First-principles data

Calculations on Cd5Hg3S7Se (R3m) with PET-OMat-S (machine-learned potential) yield an elastic constant C$_{44}$ of 14.78 GPa, a VRH Poisson's ratio of 0.348, a polycrystalline longitudinal elastic wave velocity v$_l$ of 3.586 km s⁻¹, a polycrystalline shear wave velocity of 1.730 km s⁻¹ and a Debye temperature derived from elastic moduli of 193.2 K.

Calculations on CsCl-type FeCo with RPBE yield a compression modulus of 171 GPa. Measurements on it find a bulk modulus of 188 GPa (300 K).

Calculations on AuCuClI (Pmm2) with LDA+U yield a volume of 24.4 Å³ per atom.

Calculations on Bi$_5$Pb (P$\bar{6}$2m) (under 1.5 GPa pressure) with PBE+D3 (remark: doubtful) yield a density of states within about 0.2 eV of the Fermi energy of 0.542 states/eV per atom.

With DFT (r2SCAN), we obtain for B$_3$PAs$_2$ (Imm2) ((100) biaxial strain, ε = +1.6%) a min. optical phonon freq. at Γ (imag. as negative) of 189.7 cm-1.

Calculations on SrNa$_4$Te$_2$F$_2$ (P4/mmm) with r2SCAN+D3(BJ) (remark: doubtful: it includes the strain energy of another functional's geometry) yield a ΔE$_f$ of -1.82 eV atom⁻¹.

With DFT (r2SCAN), we obtain for a freestanding sheet of Sn$_3$GeS$_8$ (uniaxially strained by +1% along a shortest lattice vector) an ionization energy of 7.02 eV.

With DFT-PBEsol, we obtain for TaBiBa$_2$O$_6$ (P4/mmm) a ΔE$_f$ of -2.45 eV atom⁻¹.

Calculations on AgH$_2$AlCO$_5$ (Imma) with PBE+D3(BJ) yield a ΔE$_f$ of -1.49 eV atom⁻¹.

With DFT-PBEsol, we obtain for Nb$_4$AsP$_3$ (C2) ((010) biaxial strain, ε = -2%) a strain energy E$_s$ of 15.51 meV/atom and a mean in-plane stress σ$_∥$ (positive = tensile) of -7.606 GPa.

With r2SCAN+D3(BJ), we obtain for Ga3AlN3P (P3m1) a calculated band gap of 0.00 eV.

With GW (G0W0@PBE), we obtain for ZrHfO4 (Cmmm) a calculated band gap of 5.28 eV.

With rigid-ion Morse (force field), we obtain for SnTiBa$_2$O$_6$ (P4/mmm) ((110) biaxial strain, ε = -3%) a strain energy E$_s$ of 26.44 meV/atom and a mean in-plane stress σ$_∥$ (positive = tensile) of -10.99 GPa.

With DFT-PBE, we obtain for HfZrFe2Al2 (P-62m) a density of states within about 0.4 eV of the Fermi energy of 0.839 states/eV per atom and a highest spin moment of any atom of 0.689 μB.

With PBE+D3(BJ), we obtain for Ga$_3$InSe$_3$S (P3m1) (+1.5% [1$\bar{1}$00] uniaxial strain) an a-axis lattice constant of 3.827 angstrom, a lattice constant c of 15.89 angstrom, a density of 4.931 g/cm3, an average nearest-neighbour interatomic distance of 2.486 angstrom, a shortest center-to-vertex distance in the S coordination polyhedron of 2.406 angstrom and a d$_{max}$ from S to its first coordination shell of 2.424 angstrom.

Calculations on ReMg$_4$N$_4$ (P$\bar{4}$3m) with DFT-PBE yield a density of states within about 0.2 eV of the Fermi energy of 0.433 states/eV per atom, a spin polarisation in the vicinity of the Fermi level of 33.36 % and a highest spin moment of any atom of 1.567 μB.